Simulation summary

ThGe$_{3}$ (space group Pm$\bar{3}$m)
functional: DFT-r2SCAN
net magnetic moment: 0.00 μB/atom

Al$_{4}$C$_{2}$SeS (space group I$\bar{4}$)
functional: DFT-HSE06
computed least direct gap: 2.28 eV
computed band gap with spin-orbit coupling: 2.24 eV

HfCuSiAs (space group P4/nmm), compare: mixture
functional: BEEF-vdW
formation energy in BEEF-vdW: -0.488 eV per atom
spread of the formation energy over BEEF-vdW's ensemble: 0.130 eV per atom
spread of the energy above the mixture of its competing phases: 71 meV per atom
share of the ensemble in which it lies below the mixture of its competing phases: 58 %

Co$_{4}$AlSi$_{3}$(01$\bar{1}$2) (space group R3)
functional: DFT-r2SCAN
surface energy: 2.23 J/m2

AgSbTe (space group Pnma)
functional: r2SCAN+rVV10
shear modulus: 10 GPa
Young's modulus: 27 GPa

Hg$_{2}$CdSeS$_{2}$ (space group Cmc2$_{1}$)
functional: r2SCAN+rVV10
computed band gap: 0.24 eV

V4GaC3 (space group P63/mmc), dilute Cl solute
functional: DFT-r2SCAN
heat of solution of Cl on C's site: 2.42 eV
heat of solution of Cl on C's site at saturation: 4.42 eV
change of volume by one atom of Cl on C's site: 12.1 Å³

La3BiO6 (space group R-3), no spin
functional: r2SCANh
computed least direct gap: 3.86 eV
density: 6.64 g/cm³

LaY$_{3}$O$_{6}$ (space group Ia$\bar{3}$)
functional: HSE06, of the electrons alone, at long wavelengths
refractive index: 1.901
birefringence: 0.000

TiNbC2 (space group I41/amd)
functional: DFT-r2SCAN
density: 6.38 g/cm³
energy above competing phases: -7 meV/atom
cohesive energy: 7.42 eV/atom
states at Fermi level: 0.26 per eV per atom

FePt$_{2}$Cu(112) (space group I4/mmm)
functional: DFT-r2SCAN
surface energy: 1.86 J/m2

Tl2Cu2SnS4 (space group Ibam)
functional: r2SCAN+rVV10
volume: 22.4 Å³/atom
lab value: volume 22.58 Å³/atom (175 K, diffraction)

Mg3ZrCu8 (space group P3m1)
functional: DFT-r2SCAN
volume: 14.1 Å³/atom

UCo2 (space group Fd-3m)
functional: DFT-PBEsol
volume: 13.2 Å³/atom
lab value: volume 14.16 Å³/atom (diffraction)

MgZr$_{3}$N (space group Cmcm)
functional: DFT-r2SCAN
bulk modulus: 105 GPa

CaZn$_{2}$Sb$_{2}$ (space group P$\bar{3}$m1)
functional: r2SCAN+rVV10
volume: 25.1 Å³/atom
lab value: volume 25.50 Å³/atom (diffraction)